| crystal | symmetry | case | lab value | functional | remark | result |
|---|---|---|---|---|---|---|
| Co3 Fe2 Ir1 Ti6 | #107 | -1.5% biaxial strain in the (110) plane | - | PBEsol | - | strain perpendicular to the (110) plane 1.796 % |
| C10H8Br2Cl2As2Pt | #2 | - | - | r2SCAN+D3(BJ) | - | volume per atom 13.7 Å³/atom |
| Al1 Ga7 P4 Sb4 | #160 | - | - | SevenNet-l3i5 (machine-learned potential) | without LO-TO splitting | ω_max(Γ) 396 cm⁻¹ |
| Ge1 O8 Si3 | #121 | - | - | rev-vdW-DF2 | - | theoretical energy band gap 3.66 eV |
| Ge2Ga2Te5 | P-3m1 | -0.5% biaxial strain in the (0001) plane | - | LDA | - | density of states within about 0.2 eV of the Fermi energy 0.364 states/eV per atom |
| Ta5 Ti2 | #139 | - | - | PET-OMAD-S (machine-learned potential) | - | lowest zone-centre optic mode frequency (negative when imaginary) 47.85 cm⁻¹ |
| Cd2 Hg2 Mg1 Se5 | #5 | - | - | HSE06 | - | heat of formation -0.70 eV per atom |
| ScCdIn2 | P4/mmm | - | - | PBEsol | - | heat of formation -0.39 eV per atom |
| B2 C8 Hg1 N8 | #164 | - | - | DD-r2SCANH | - | theoretical direct gap E_g,dir 8.803 eV |
| Gd3 In5 O12 | #230 | - | - | HSE12s | - | maximum local spin moment 6.981 μB |
| Al1 Bi3 Ni12 | #123 | - | - | SevenNet-0 (machine-learned potential) | - | polycrystalline shear modulus in the Voigt-Reuss-Hill approximation 48.50 GPa; modulus of elasticity (Hill average) 130.8 GPa; C11 203.6 GPa; C12 112.3 GPa; C13 116.0 GPa; C33 194.0 GPa |
| Ge3 Sn5 | #42 | - | - | PBEsol | - | heat of formation 0.04 eV per atom |
| AuS2Cl | C2221 | - | - | SCAN+rVV10 | - | harmonic mean of the directional hole effective masses 0.741 m₀ |
| C7H4Cl2O | P21 | -3% biaxial strain in the (001) plane | unstrained C7H4Cl2O (P21): volume = 12.56 Å³/atom (120 K, diffraction) | rVV10 | - | volume per atom 11.9 Å³/atom |
| C1 Ge2 Si11 | #44 | - | - | r²SCAN | doubtful: the gap is so narrow that the bands may be crossed or inverted | theoretical energy band gap 0.02 eV |
| C1 Ru1 | #71 | - | - | PBEsol+DMFT | - | maximum PM-phase persistent d-shell moment 0.104 μB; highest instantaneous on-site magnetic moment of the d electrons 1.551 μB; quasiparticle mass renormalisation 1.158 |
| Fe3 N1 | #187 | - | - | MACE-MPA-0 (machine-learned potential) | - | heat of formation 0.08 eV per atom |
| MnCu5 | Cmmm | - | - | PBEsol | - | magnetic moment per atom 0.63 μ_B/atom |
| Ca1 Hf1 N2 | #74 | C2/m order | - | PET-OMat-S (machine-learned potential) | - | volume per atom 13.0 Å³/atom |
| Bi1 K1 Li1 Tl1 | #160 | - | - | PBEsol+D3(BJ) | doubtful: it relaxed to a cell whose proportions differ from the given one's by over 8% | heat of formation -0.34 eV per atom |
| Lu3O4Br | P4/mmm | - | - | PBE0-1/3 | - | theoretical energy band gap 3.88 eV |
| BiSe2 | P-1 | - | - | LDA | doubtful: the gap is so narrow that the bands may be inverted | average electron effective mass 0.12 m₀ |
| Ca1 F2 | #225 | +0.5% uniaxial strain along [111] | unstrained Ca1 F2 (Fm-3m): volume = 13.50 Å³/atom (100 K, diffraction) | MACE-MPA-0 (machine-learned potential) | - | volume per atom 14.1 Å³/atom |
| Ir2CoNiAl4 | P4mm | - | - | rVV10 | - | theoretical energy band gap 0.00 eV |